C5H12N2S (P21/c): theory against experiment

Volume: calculated: r2SCAN+D4 8.88 Å³/atom; HSE06+D3(BJ) 8.943 Å³/atom; LDA 7.908 Å³/atom | experiment: 9.82 Å³/atom (293 K, diffraction)